{"compound": "SiHfO4", "space_group": "Cmmm", "method": "PET-OMat-S (machine-learned potential)", "mean atomic volume [A^3/atom]": 10.3, "measured": "SiHfO4 (I41/amd): volume = 10.73 Å³/atom (diffraction)"}
{"compound": "TaNb3N4", "space_group": "P-6m2", "method": "r²SCAN", "mean atomic volume [A^3/atom]": 10.9}